With PBEsol+SOC, we obtain for ThPb [I41/amd] a volume of 29 Å³/atom. When it is measured, the volume is 29.15 Å³/atom (diffraction).